Simulation summary

Calculations on a neutral C vacancy (next to 5 Hf and 1 Ti) in TiHf2C2N [I4mm] (30-atom cell) with DFT (r2SCAN) yield a mean outward displacement of first-shell atoms from the defect site of 0.075 Å and a maximum host-atom displacement Δr_max of 0.151 Å.
Calculations on a (010)-oriented film of ordered Sc₀.₅In₀.₅N (about 8 Å thick ({110} on the underlying cubic axes), with Ga for the outermost Sc) with hybrid DFT (HSE06) yield a computed band gap of 0.00 eV.
With MACE-MPA-0 (machine-learned potential), we obtain for MnFeS₂O₈ [C2/m] a S-wave velocity of the polycrystalline material of 2.971 km s⁻¹ and a Debye temperature from elastic constants of 421.8 K.
With DFT (LDA), we obtain for the (1 0 0) surface plane of ordered In₀.₅Al₀.₅P [P-4m2] (14.0 Å film) (remark: doubtful: it includes the strain energy of another functional's geometry) a specific surface energy of 0.92 J/m².
Calculations on the (1 1 0) surface plane of scandium indium gallium nitride (Sc₂InGaN₄) [P4/mmm] (11.2 Å film) with DFT (PBEsol) yield an electron affinity (EA) of 3.99 eV.
Calculations on portlandite CaH₂O₂ with r2SCAN+D3(BJ) yield a volume per atom of 10.5 Å3/atom. In the lab, CaH2O2 (P-3m1) shows a volume of 10.96 Å³/atom (diffraction).
Calculations on an atomically thin sheet of Hf₂ZrSSe₅ [Cm] (1 layer) with PET-OMAD-S+D3(BJ) (machine-learned potential) yield a cleaving energy of 0.70 J/m².
Calculations on the (110) surface of L10 NiCu [P4/mmm] (3.5 Å film) with DFT (r2SCAN) yield a net magnetic moment μ of 0.35 μ_B/atom.
With DFT (PBEsol), we obtain for the neutral point defect Liᵢ in perovskite BaSnO₃ (35-atom cell) a computed widest gap in the density of states around EF of 0.919 eV and a computed gap between the highest occupied and lowest unoccupied levels of 0.000 eV. In experiments on undoped BaSnO3 (Pm-3m), the band gap is 3.15 eV (powder, diffuse reflectance).
Calculations on a sheet of BiSbTe3 [P2/m] (2 layers) with PBE+D3 yield a directionally averaged hole effective mass (harmonic mean) of 0.353 m_e.
Calculations on the (111) surface of La3Ga [Pm-3m] (11.4 Å film) with DFT (PBE) yield a density of states within about 0.2 eV of the Fermi energy of 1.216 states/eV per atom.
With DFT (LDA), we obtain for the (11-20) surface of In3P2As [P3m1] (4.3 Å film) an electron affinity (EA) of 3.80 eV.
With DFT (LDA), we obtain for the (1 1 0) surface plane of L21 ZrCu₂Al (8.7 Å film) an electron work function of 4.27 eV.
With PET-MAD-S 1.6 (machine-learned potential), we obtain for the point defect Ag_Cd in intermetallic Li₂AuCd [Fm-3m] (1 in 8) a substitution energy of 0.18 eV.
With MACE-MPA-0+D3(BJ) (machine-learned potential), we obtain for O substituting for N in gamma-Ge3N4 [Fd-3m] (1 in 16) a substitution energy of -1.70 eV.
Calculations on the neutral point defect V_Te (site 1 of 4) in a sheet of Sb₄AsTe₄Br (20-atom cell) with HSE06@PBE (remark: doubtful) yield an electron affinity (EA) of 4.99 eV.